Computed values

Ga$_{5}$Cl$_{9}$ [R$\bar{3}$c, #167], P = 6 GPa
functional: r2SCAN
calculated E$_{g}$: 2.50 eV

Ge$_{5}$Si$_{3}$ [P3m1, #156]
functional: GW (G0W0 from PBEsol)
remark: doubtful: the step to a band edge, which was taken from another method's bands, may not hold here
calculated E$_{g}$: 0.71 eV

PbPdS$_{2}$ [Imma, #74]
functional: r2SCAN
calculated E$_{g}$: 0.42 eV

W$_{3}$MoS$_{8}$ [P$\bar{6}$m2, #187]
functional: GFN1-xTB (tight binding)
calculated E$_{g}$: 0.81 eV
observed: Mo0.25W0.75S2 (alloy, P63/mmc): band gap 2.27 eV (1 layer, 300 K, scanning tunnelling spectroscopy)

ZrVSi$_{2}$ [Pmc2$_{1}$, #26], in the unit cell of ZrTiSi$_{2}$
functional: WC
calculated E$_{g}$: 0.00 eV

rocksalt CsCl [Fm$\bar{3}$m, #225]
functional: HSE06@PBE
calculated E$_{g}$: 6.27 eV
observed: CsCl (CsCl type, Pm-3m): band gap 8.3 eV (mostly low-temperature values)

Ge$_{7}$Si [Cm, #8]
functional: HSEsol
remark: doubtful: the step to a band edge, which was taken from another method's bands, may not hold here
calculated E$_{g}$: 0.79 eV

SnZnO$_{2}$ [P4mm, #99]
functional: HSE06@PBE
calculated E$_{g}$: 2.18 eV

GeO$_{2}$ [I4$_{1}$/amd, #141]
functional: HSE03
calculated E$_{g}$: 3.98 eV
observed: GeO2 (rutile, P42/mnm): band gap 4.68 eV

InGa$_{2}$P$_{3}$ [P3m1, #156]
functional: PBE0
calculated E$_{g}$: 2.20 eV

3C-SiC, biaxially strained by +2% in the (111) plane
functional: GW (G0W0 from LDA)
calculated E$_{g}$: 2.12 eV
observed: unstrained SiC (3C, F-43m): band gap 2.39 eV (298 K)

Cd$_{5}$ZnSSe$_{5}$ [Pm, #6]
functional: LAK
calculated E$_{g}$: 1.31 eV

MgZnO$_{2}$ [C2/c, #15]
functional: r²SCANh
calculated E$_{g}$: 3.89 eV
observed: MgZnO2 (alloy, P63mc): band gap 4.5 eV (film)

OsTeSe [Pmn2$_{1}$, #31]
functional: WC
calculated E$_{g}$: 0.55 eV

wurtzite AlP [P6$_{3}$mc, #186]
functional: PBE
calculated E$_{g}$: 2.01 eV
observed: AlP (F-43m): band gap 2.45 eV (300 K, indirect absorption edge)

GaBAsSb [Immm, #71]
functional: r2SCAN
calculated E$_{g}$: 0.00 eV

ilmenite-type MnTiO$_{3}$, +1% strain applied along the [0001] axis
functional: PBEsol
calculated E$_{g}$: 1.13 eV

InGaO$_{3}$ [Cm, #8], +1% strain applied along the [001] axis
functional: PBE0@PBE
calculated E$_{g}$: 3.45 eV
observed: unstrained InGaO3 (β-Ga2O3 type, C2/m): band gap 3.3 eV (approximate)

Pb$_{2}$ZnF$_{6}$ [Immm, #71]
functional: GLLB-SC
calculated E$_{g}$: 6.62 eV

Fe$_{3}$Co$_{3}$Ga$_{2}$C [P4mm, #99], P = 3 GPa
functional: PBEsol
calculated E$_{g}$: 0.00 eV

WMoTe$_{4}$ [P$\bar{6}$m2, #187]
functional: GW (G0W0 from LDA)
calculated E$_{g}$: 0.91 eV

NaAlTe$_{2}$ [I4/mcm, #140], +4.5% uniaxial deformation along [100], cell otherwise fixed
functional: GW (G0W0 from PBEsol)
calculated E$_{g}$: 2.21 eV

CdHgZn$_{3}$Te$_{5}$ [Cm, #8]
functional: PBEsol+D3(BJ)
calculated E$_{g}$: 0.59 eV

ReO3-type WO$_{3}$
functional: BLYP
calculated E$_{g}$: 0.46 eV
observed: WO3 (monoclinic, P21/c): band gap 2.8 eV

SnSiO$_{4}$ [Pmn2$_{1}$, #31], biaxially strained by +0.75% in the (100) plane
functional: PBEsol
calculated E$_{g}$: 1.87 eV

Ga$_{7}$N$_{2}$P$_{3}$As$_{2}$ [Cm, #8]
functional: PBEsol0
calculated E$_{g}$: 1.93 eV

MgHgZnS$_{3}$ [P3m1, #156], biaxially strained by -1.6% in the (0001) plane
functional: GW (G0W0 from PBE)
calculated E$_{g}$: 1.60 eV

InGaAs$_{2}$ [Cm, #8], biaxially strained by -3% in the (001) plane
functional: PBEsol
calculated E$_{g}$: 0.00 eV
observed: Ga0.5In0.5As (alloy): band gap 0.8 eV (polycrystal, 100 K, direct, n = 5e16 to 2.5e18 cm-3, photoconductivity)

GaIn$_{2}$BN$_{4}$ [Pm, #6]
functional: r2SCAN
calculated E$_{g}$: 0.87 eV

HfZr$_{3}$O$_{8}$ [P$\bar{4}$m2, #115], biaxially strained by +1.5% in the (001) plane
functional: PBE0@PBE
calculated E$_{g}$: 6.58 eV

cubic BaTiO$_{3}$, biaxially strained by +2.4% in the (110) plane
functional: PBE
calculated E$_{g}$: 1.62 eV
observed: unstrained BaTiO3 (Pm-3m): band gap 3.41 eV (thermal gap from high-temperature equilibrium conductivity (above 600 C), conductivity minimum vs PO2)

Na$_{3}$HI$_{2}$ [P4/mmm, #123]
functional: GW (G0W0 from PBE)
calculated E$_{g}$: 5.69 eV